Simulation summary

Within HSEsol, SrSbAsO$_{6}$(11$\bar{2}$0) (space group P312) (film thickness 5.1 Å) is found to have a calculated band gap of 4.48 eV.

Within PBEsol+DMFT, a freestanding sheet of CdMn$_{2}$Br$_{6}$ (space group C2/m) (2-layer-thick film) is found to have a calculated band gap of 3.52 eV.

Ga$_{2}$SSe$_{2}$(010) (space group Cm) (film thickness 9.4 Å) was studied in HSE06, where its calculated band gap equals 2.85 eV.

Within HSEsol, NaIrS$_{2}$ (space group P$\bar{3}$m1) is found to have a calculated band gap of 2.15 eV.

MgH$_{2}$OCl$_{2}$(100) (space group Pnma) (film thickness 13.2 Å) was studied in PBEsol, where its calculated band gap equals 4.95 eV.

Within PBEsol+DMFT, L10 CoNi is found to have a calculated band gap of 0.00 eV.

Within mBEEF, LaNiAs$_{2}$(100) (space group P4/nmm) (film thickness 5.9 Å) is found to have a calculated band gap of 0.00 eV.

The (001) surface of Cu6Zn5Ge (space group P2/m) (19.1 Å film) was studied in HSE06, where its calculated band gap equals 0.00 eV.

CuAg (space group Pmma) was studied in optB88-vdW, where its calculated band gap equals 0.00 eV.

Within HSE06, the (001) surface of TlCl (thallium(I) chloride) (space group Fm$\bar{3}$m) (film thickness 19.0 Å) is found to have a calculated band gap of 3.69 eV. In the lab, bulk TlCl (Pm-3m) shows a band gap of 3.2 eV (single crystal, luminescence excitation spectra).

ScCu$_{3}$Ga$_{2}$(10$\bar{1}$0) (space group P6$_{3}$/mmc) (film thickness 7.2 Å) was studied in HSE06, where its calculated band gap equals 0.00 eV.

The (100) surface of Y4BiTe3 (space group I4/mmm) (9.2 Å film) was studied in HSE12s, where its calculated band gap equals 0.00 eV.

LiI (space group Fm-3m) was studied in GW (G₀W₀@r2SCAN), where its calculated band gap equals 6.33 eV. Measurements on it find a band gap of 6.1 eV (NaCl structure).

Within rev-vdW-DF2, Y$_{2}$S$_{3}$ (yttrium(III) sulfide) (space group Pnma) is found to have a calculated band gap of 0.62 eV. Experiment gives Y2S3 (monoclinic, P21/m) a band gap of 2.58 eV.

Within r2SCAN, MnRh6In5 (space group Cmmm) is found to have a calculated band gap of 0.00 eV.

The (110) surface of Ru4Rh5 (space group I4/mmm) (11.3 Å film) was studied in HSE06, where its calculated band gap equals 0.00 eV.

Cs$_{2}$ZnCdAs$_{2}$ (space group P$\bar{4}$m2) was studied in M11-L, where its calculated band gap equals 0.33 eV.

Zr$_{8}$Au(100) (space group I4/mmm) (film thickness 9.6 Å) was studied in HISS, where its calculated band gap equals 0.00 eV.

SnSb$_{3}$ (space group R$\bar{3}$m) was studied in HSE06, where its calculated band gap equals 0.00 eV.

Within PBEsol, a (10-10) film of Ba7Sr4Ca (about 12 Å thick (on the ordered crystal's own axes), with K for the outermost Ba) is found to have a calculated band gap of 0.00 eV.

Within vdW-DF-cx, a slab cut parallel to the (001) plane of VPd (approximately 12 Å thick) is found to have a calculated band gap of 0.00 eV.

B2 ScZn(110) (space group Pm$\bar{3}$m) (film thickness 4.7 Å) was studied in HSE06, where its calculated band gap equals 0.00 eV.

Ca$_{2}$CdO$_{3}$(001) (space group Immm) (film thickness 10.0 Å) was studied in HSE06, where its calculated band gap equals 2.58 eV.

SrCa$_{4}$Au$_{2}$(001) (space group P2$_{1}$/m) (film thickness 8.1 Å) was studied in HSE12s+SOC, where its calculated band gap equals 0.00 eV.